Computed values

| formula | space group | system | theory | remark | result | measured |
|---|---|---|---|---|---|---|
| InSn | P4/mmm | - | HSE | - | volume 27.2 Å³ per atom | - |
| AgGa | P-6m2 | - | vdW-DF3-opt1 | - | volume 16.9 Å³ per atom | AgGa (Pm-3m): volume = 15.94 Å³/atom (diffraction) |
| ZnCsSbCl6 | P312, trigonal | - | r²SCAN | without LO-TO splitting | top optical phonon 258 cm⁻¹ | - |
| trigonal Se | P3121 | - | rev-vdW-DF2 | without LO-TO splitting | top optical phonon 197 cm⁻¹ | highest zone-centre phonon = 233 cm⁻¹ (trigonal, vibrational spectroscopy) |
| Ni6Pt2PdMn3 | C2/m, monoclinic | - | SOGGA | - | volume 11.9 Å³ per atom | - |
| Ga2InBSb3P | Cm, monoclinic | +1% equibiaxial strain in (010) | PET-OMat-S (machine-learned potential) | - | volume 26.4 Å³ per atom | - |
| AuKRbSb | P2_1/m, monoclinic | - | BEEF-vdW | - | shear modulus (Hill average) 6.88 GPa; Young's modulus (Hill average) 17.97 GPa; Poisson's ratio (Hill average) 0.305; longitudinal speed of sound in a polycrystal 2.263 km/s; transverse speed of sound in a polycrystal 1.198 km/s | - |
| IrTa | Pnma, orthorhombic | - | r²SCAN | - | density of states within about 0.2 eV of the Fermi level 0.414 states/eV per atom; energy relative to the P4/mmm structure 15.30 meV/atom | - |
| In3GaAlP5 | Cm | - | PET-OMat-S (machine-learned potential) | - | shear modulus (Hill average) 36.89 GPa; Young's modulus (Hill average) 93.27 GPa; Poisson's ratio (Hill average) 0.264; Vickers hardness (empirical estimate) 5.570 GPa; longitudinal speed of sound in a polycrystal 5.284 km/s; transverse speed of sound in a polycrystal 2.992 km/s | - |
| GaAgP2Se5S | P1, triclinic | - | HLE17 | - | mean electron mass 0.31 electron masses | - |
| YScSn2 | Pm | - | HSE03 | - | calculated band gap 0.00 eV | - |
| Nb3Ta3As3Sb2P | C2, monoclinic | at 6 GPa | r²SCAN | - | lattice constant a 4.948 Å; lattice constant b 11.70 Å; lattice constant c 7.780 Å; density 10.25 g/cm³; mean distance to the nearest neighbour 2.585 Å; shortest distance from Nb to its first shell of neighbours 2.571 Å | - |